Simulation summary

[GLLB-SC] Sn4SSe3 (Pm): calculated direct band gap = 1.296 eV [observed: Sn4SSe3 (alloy, Pnma): band gap 0.94 eV (300 K)]